formula & space group & system & theory & volume [Å³ per atom] & measured \\
\hline
Cs2NaAsF6 & Fm-3m & - & HSE06 & 17.9 & - \\
TiSiP & P4/nmm & uniaxial strain ∥ [110]: +1.5% & PBEsol & 14.5 & - \\
C15 ScAl$_2$ & Fd-3m & - & MACE-MPA-0 (machine-learned potential) & 18.3 & - \\
CaPt$_2$GaPb & P4/nmm & (001) in-plane biaxial strain of -1.6% & PBEsol & 20.4 & - \\
ScHf$_2$N$_3$ & P-3m1 & - & HSE03 & 11.5 & - \\
Pd3In & Pm-3m & - & WC & 15.8 & - \\
MnNi$_7$ & P-6m2 & - & LDA & 10.2 & - \\
Nb$_4$W$_5$ & I4/mmm & - & r²SCAN & 16.7 & - \\
Cs$_2$NaVClF$_5$ & I4mm & - & PBEsol & 18.8 & - \\
Sr2FeTaO6 & P4/mmm & - & r²SCAN & 12.7 & Sr2FeTaO6 (P21/c): volume 12.57 Å³/atom (diffraction) \\
In$_3$GaNAs$_3$ & R3m & - & PBEsol & 23.9 & - \\
TiPd$_2$Ag$_4$ & C2/m & external pressure of 10 GPa & r²SCAN & 15.3 & - \\
half-Heusler TiNiPb & F-43m & - & PBEsol & 17.7 & - \\
scheelite LuNbO4 & I41/a & +0.8% biaxial strain in the (001) plane & PBEsol & 11.8 & - \\
CoPtSe$_4$ & P2/m & - & rVV10 & 20.1 & - \\
Ti$_4$CoCu$_8$Al$_3$ & P4/mmm & - & PBEsol & 13.1 & - \\
ordered Mg$_{0.25}$Hg$_{0.75}$S & R3m & (0001) in-plane biaxial strain of +1.6% & MS0 & 25.6 & - \\
Ta$_5$Nb$_4$ & Fmmm & uniaxial strain ∥ [010]: -2.25% & PET-OMAD-S (machine-learned potential) & 17.6 & - \\
Co$_2$PtPd & Pmmm & - & SOGGA & 12.7 & - \\
Pb$_3$HgTe$_4$ & C2/c & ordered, space group P1, 42% unlike pairs & GFN1-xTB (tight binding) & 29.4 & - \\
TaW$_3$S$_8$ & Imm2 & external pressure of 3 GPa & GFN1-xTB (tight binding) & 15.8 & - \\
Sr$_2$HfPtO$_6$ & Fm-3m & external pressure of 5 GPa & PBEsol & 12.6 & - \\
RhPtCu$_2$Al$_2$ & Fmm2 & - & HSEsol+SOC & 13.9 & - \\
ordered Sr$_5$N$_2$Se$_{0.5}$S$_{1.5}$ & P1 & - & r²SCAN & 25.5 & - \\
ordered Hg$_{0.75}$Zn$_{0.25}$S$_{0.5}$Se$_{0.5}$ & Cmm2 & - & r²SCAN & 26.0 & - \\
ordered CdS$_{0.4}$Se$_{0.4}$Te$_{0.2}$ & P-1 & - & MACE-MPA-0 (machine-learned potential) & 23.8 & - \\
beta-SnSe & Cmcm & +1.5% biaxial strain in the (001) plane & rVV10 & 28.8 & unstrained SnSe (Fm-3m): volume 27.27 Å³/atom (diffraction) \\
Mn$_3$CdO$_4$ & R-3m & - & PBEsol & 11.2 & - \\
MoRh & P4/mmm & - & PET-OMat-S (machine-learned potential) & 14.7 & - \\
Ta2SnO6 & C2/c & - & MACE-MPA-0 (machine-learned potential) & 13.4 & Ta2SnO6 (Cc): volume 12.85 Å³/atom (diffraction) \\
Au$_2$GaAsSe$_4$ & I-4 & - & LAK & 27.5 & - \\
La$_3$YBiSb$_3$ & Amm2 & - & r²SCAN & 34.3 & - \\